According to r²SCAN+rVV10, CuCrSe2 (R3m, #160) (at 10 GPa) has a density of electronic states g(E) within roughly 0.2 eV on either side of the Fermi level of 0.059 states/eV per atom, a near-EF spin polarization of 83.01 % and a highest spin moment of any atom of 2.924 μ_B. According to LDA, Nb2Mo4IrGa (Pm, #6) has a density of electronic states g(E) within roughly 0.2 eV on either side of the Fermi level of 1.114 states/eV per atom. At the vdW-DF-cx level, WOBr3 (C2/m, #12) (-2% uniaxial strain along [100]) shows a density of electronic states g(E) within roughly 0.2 eV on either side of the Fermi level of 0.965 states/eV per atom, a strain energy per atom of 0.775 meV/atom and a uniaxial stress (+ tensile, − compressive) of -0.591 GPa. According to GGA-PBEsol, fluorite-type PtAl2 (Fm-3m, #225) (+3.38% shear strain between [001] and [110]) has a density of electronic states g(E) within roughly 0.2 eV on either side of the Fermi level of 0.394 states/eV per atom, an average Fermi velocity of 9.824 10⁵ m/s, a strain energy per atom of 2.935 meV/atom and a shear stress component of 1.537 GPa. At the WC level, MoVSi (P4/nmm, #129) shows a density of electronic states g(E) within roughly 0.2 eV on either side of the Fermi level of 0.679 states/eV per atom. According to optB88-vdW, D022-Mn3Ga (+1% uniaxial strain along [001]) has a density of electronic states g(E) within roughly 0.2 eV on either side of the Fermi level of 0.794 states/eV per atom, an average Fermi velocity of 2.835 10⁵ m/s, a near-EF spin polarization of -55.49 % and a highest spin moment of any atom of 2.932 μ_B. Experimentally, unstrained Mn3Ga (I4/mmm) has an ordered moment of 3 μB (powder, for Mn, neutron diffraction). At the WC level, PdZn5 (P-62m) shows a density of electronic states g(E) within roughly 0.2 eV on either side of the Fermi level of 0.255 states/eV per atom. At the GGA-PBEsol level, Ge5C (I-4m2, #119) shows a density of electronic states g(E) within roughly 0.2 eV on either side of the Fermi level of 0.112 states/eV per atom. According to OFR2, PtPdNi2Si2 (P4mm, #99) (+1.6% uniaxial strain along [001]) has a density of electronic states g(E) within roughly 0.2 eV on either side of the Fermi level of 0.170 states/eV per atom, a strain energy per atom of 2.466 meV/atom and a uniaxial stress (+ tensile, − compressive) of 4.041 GPa. At the GGA-PBEsol level, rock salt TiC (Fm-3m, #225) (+0.5% uniaxial strain along [110]) shows a density of electronic states g(E) within roughly 0.2 eV on either side of the Fermi level of 0.150 states/eV per atom, a strain energy per atom of 0.305 meV/atom and a uniaxial stress (+ tensile, − compressive) of 2.119 GPa. At the r²SCAN level, Fe6ZnGe (P4/mmm, #123) shows a density of electronic states g(E) within roughly 0.2 eV on either side of the Fermi level of 0.396 states/eV per atom, a near-EF spin polarization of -42.85 % and a highest spin moment of any atom of 2.685 μ_B. At the HSE level, MgNbGa2 (P4/mmm, #123) shows a density of electronic states g(E) within roughly 0.2 eV on either side of the Fermi level of 0.422 states/eV per atom and an average Fermi velocity of 6.318 10⁵ m/s. According to r²SCAN+SOC, CoNi3 (I4/mmm, #139) has a density of electronic states g(E) within roughly 0.2 eV on either side of the Fermi level of 1.155 states/eV per atom, a highest spin moment of any atom of 1.929 μ_B and a largest absolute orbital contribution to an atom's magnetic moment of 0.083 μ_B. As measured, CoNi3 (Fm-3m) has an ordered moment of 1.9 μB (for Co, neutron diffraction). According to LDA, LaAgNiZn (R3m, #160) (on the lattice of LaRhNiZn) has a density of electronic states g(E) within roughly 0.2 eV on either side of the Fermi level of 0.594 states/eV per atom and an average Fermi velocity of 4.311 10⁵ m/s. According to LDA, AuAg2Zn (P4/mmm, #123) (on the lattice of AuCu2Zn) has a density of electronic states g(E) within roughly 0.2 eV on either side of the Fermi level of 0.268 states/eV per atom and an average Fermi velocity of 10.13 10⁵ m/s. According to AM05, Ag2Cu5 (I4/mmm, #139) has a density of electronic states g(E) within roughly 0.2 eV on either side of the Fermi level of 0.293 states/eV per atom.